the barium strontium calcium arsenide BaSr2Ca3As6 (R32) was studied in r²SCAN, where its volume equals 29.7 Å³ per atom. Experimentally, YVO4 (I41/amd) has a volume of 13.28 Å³/atom (diffraction). zircon-type YVO4 was studied in PBEsol+U, where its volume equals 13.2 Å³ per atom.